Compound & Space group & Method & Volume [Å³/atom] & experiment \\
\hline
MoP & P-6m2 & DFT (PBEsol) & 14.2 & volume 14.35 Å³/atom (diffraction) \\
BiTeI & P3m1 & PBE+D4 & 37.0 & - \\
Ga$_5$As$_2$Sb$_3$ & R3m & DFT (PBEsol) & 26.3 & - \\
ilmenite NaBiO3 & R-3 & r2SCAN meta-GGA & 14.3 & volume 14.30 Å³/atom (diffraction) \\